First-principles data

Task: estimate the PBEsol result for Cd₂HgZnTe₄ [No. 8].
Answer: a-axis length 28.96 Å, b lattice parameter 4.291 Å, lattice parameter c 7.881 Å, crystal density 6.791 g cm⁻³, mean NN distance 2.713 Å and conventional unit cell angle β 90.05 degrees

Task: estimate the PBE result for LaAlTa₂S₈ [No. 8] (-2% biaxial strain in the (001) plane).
Answer: a-axis length 17.96 Å, b lattice parameter 4.687 Å, lattice parameter c 6.794 Å, crystal density 4.592 g cm⁻³, mean NN distance 2.334 Å and shortest La nearest-neighbour distance 2.844 Å

When ScAlO3 (Pnma) is measured, a = 5.232, b = 7.205, c = 4.937 Å (283 K, diffraction, on the paper's own axes). When unstrained ScAlO3 (perovskite, Pnma) is measured, the density is 4.28 g/cm³.
Task: estimate the PBEsol result for orthorhombic perovskite ScAlO₃ (-0.75% biaxial strain in the (010) plane).
Answer: a-axis length 5.187 Å, b lattice parameter 7.261 Å, lattice parameter c 4.888 Å, crystal density 4.327 g cm⁻³, mean NN distance 1.920 Å and shortest O nearest-neighbour distance 1.874 Å

Q: What does r2SCAN+rVV10 give for Pb₂BiNbO₆ [No. 25] (at 4 GPa)?
A: The a-axis length is 3.929 Å, the b lattice parameter is 7.862 Å, the lattice parameter c is 5.048 Å, the crystal density is 8.649 g cm⁻³, the mean NN distance is 2.069 Å and the shortest Pb nearest-neighbour distance is 2.313 Å.

Task: estimate the PBEsol result for cubic RbPbI3 [Pm-3m].
Answer: a-axis length 6.252 Å, crystal density 4.575 g cm⁻³ and mean NN distance 3.385 Å

Q: What does rev-vdW-DF2 give for GeBi₃SbTe₇ [No. 156] (-1.2% uniaxial strain along [11-20])?
A: The a-axis length is 4.363 Å, the lattice parameter c is 24.03 Å, the crystal density is 7.241 g cm⁻³, the mean NN distance is 3.064 Å, the shortest Bi nearest-neighbour distance is 3.071 Å and the distance from Bi to its farthest first-shell neighbor is 3.272 Å.

Task: estimate the PBEsol result for Sr₄RuIrO₈ [No. 12] (-1% biaxial strain in the (010) plane).
Answer: a-axis length 13.08 Å, b lattice parameter 3.912 Å, lattice parameter c 7.670 Å, crystal density 6.832 g cm⁻³, mean NN distance 2.089 Å and shortest Ru nearest-neighbour distance 1.907 Å

Q: What does r²SCAN give for RuNi [No. 166]?
A: The a-axis length is 2.601 Å, the lattice parameter c is 12.50 Å, the crystal density is 10.87 g cm⁻³, the mean NN distance is 2.568 Å, the shortest Ru nearest-neighbour distance is 2.568 Å and the distance from Ru to its farthest first-shell neighbor is 2.601 Å.